CaYSi2 in Pmma, no. 51 | DFT-r2SCAN | V/N 22.6 Å³/atom
Ca2PdTl in Fm-3m | DFT-r2SCAN | formation energy from the elements -0.51 eV per atom
Ba2Rh3In in Cm, (101) surface | DFT-r2SCAN | E_surf 0.39 J m⁻²
ZnSnP14 in Pnma | DFT-HSE06 | calculated band gap 1.88 eV; vs measured: band gap = 1.6 eV
AgBe2InTe4 in I-4 | DFT-r2SCAN | net spin moment 0.00 μ_B/atom
Ce2N2Te in I4/mmm, no. 139 | r2SCAN+rVV10 | net spin moment 0.00 μ_B/atom
Cd3Zn2Cl10 in R-3m, no. 166 | DFT-r2SCAN | net spin moment 0.00 μ_B/atom
Cu4AuSc5O10 in C2/m, (51-2) surface | HSE06, with the vacuum from r2SCAN | HSE06 ionisation potential (IP) for the lowest-energy facet 5.45 eV | depth of the HSE06 conduction band minimum below the vacuum level 1.96 eV
CaAl4 in I4/mmm | DFT-PBE | net spin moment 0.00 μ_B/atom
InAlO3 in Pnma, no. 62 | r2SCAN+U, scaled to measurement | r2SCAN+U ²E → ⁴A₂ transition energy of Mn⁴⁺ 1.84 eV
LuIr3B2(10-11) surface in P6/mmm, no. 191 | DFT-r2SCAN | E_surf 2.05 J m⁻²
NaBa2Pt in P3m1, no. 156 | r2SCAN+rVV10 | net spin moment 0.00 μ_B/atom
α-ThSiO4 | r2SCAN+rVV10 | calculated density 6.70 g/cc | decomposition energy (negative if stable) -17 meV per atom | E_coh per atom 7.43 eV per atom; vs measured: density = 6.7 g/cm³ (thorite)
delta-NbH2(111) surface | r2SCAN+rVV10 | E_surf 1.44 J m⁻²
Sm2MgCF4 in R-3m, no. 166 | DFT-r2SCAN | formation energy from the elements -3.00 eV per atom
Rh2HfGe in I4/mmm | DFT-r2SCAN | net spin moment 0.00 μ_B/atom
Li2TeO4 in P-1, no. 2, element: Li, temperature: 600, vacancies: 2 | PET-MAD corrected by r2SCAN, by classical dynamics | log10 of the Li tracer diffusion coefficient (or its upper bound) at 600 K with 2% Li vacancies, from MD with a DFT-corrected potential -6.51 cm²/s | log₁₀ of the 600 K Li ionic conductivity σ (Li vacancy fraction 2%, may be an upper limit) -1.49 log₁₀ of S/cm | activation energy of lithium self-diffusion with 2% vacancies on the lithium sublattice from molecular dynamics with a DFT-corrected interatomic potential 0.27 eV
NaAlSi(001) surface in P4/nmm, no. 129 | DFT-PBE | E_surf 0.24 J m⁻²
La2Ir3Ge in R-3m, no. 166 | DFT-r2SCAN | calculated density 13.41 g/cc | E_coh per atom 6.31 eV per atom | density of states at the Fermi level 0.58 per eV per atom
CuGaS2 with 38% CuInS2, doped with 10^20.7 cm⁻³ Zn, grown at 950 °C with anion share 1 and copper share 1 | VASP (PBEsol with hybrid band edges) | log₁₀ of the free-hole density nh in cm⁻³ 17.31 | log10 of the solubility limit in cm⁻³ 21.28 | dopant chemical potential relative to saturation -0.147 eV
PbMn2O6 in P-31m, no. 162, neutral vacant O site, μ_O at the O-rich limit | r2SCAN+U | E_f 2.73 eV
SrTbAl4 in Pmma, no. 51 | DFT-r2SCAN | formation energy from the elements -0.42 eV per atom
Si: the Si(001) surface with 3 O and 3 H added, structure 06ed01 | DFT-r2SCAN | energy referenced to the starting point -0.67 eV
beta-PrZnPO in R-3m | DFT-HSE06 (remark: 4f levels left out) | calculated Eg^dir 1.98 eV
CsAlS2 in I-42d, no. 122 | DFT-HSE06 | calculated band gap 4.65 eV
PbTm2S4 in Pnma, no. 62 | DFT-r2SCAN | elongation of the Wulff polyhedron 1.28 | flatness of the crystal's equilibrium form 1.11 | area fraction of the dominant facet family in the Wulff shape 36 % | weighted surface energy of the Wulff shape 0.53 J m⁻² | nanoparticle formation energy (size 5 nm) -1.807 eV per atom | Wulff crystal sphericity 0.87
BaCdGeS4 in Ama2, no. 40, ion: Mn2+ | r2SCAN+U, scaled to measurement | Mn²⁺ luminescence energy from r2SCAN+U 1.84 eV
HfCoSn in P-62m | DFT-r2SCAN | net spin moment 0.00 μ_B/atom
Dy5Pd2Bi in I4/mcm, interstitial H | DFT-r2SCAN (remark: 4f moments left out) | single-atom hydrogen binding energy in the host 1.10 eV | partial atomic volume of a single added H atom 1.2 Å³ | change in the cell's net magnetic moment due to a single hydrogen interstitial 0.00 Bohr magnetons
Ca4Bi2Te in I-42d, no. 122 | r2SCAN+rVV10 | net spin moment 0.00 μ_B/atom
TlMgCl3 in R-3, no. 148 | r2SCAN+rVV10 | V/N 27.1 Å³/atom
LiSi5BO12 in P2, no. 3 | DD-r2SCANH | calculated band gap 9.51 eV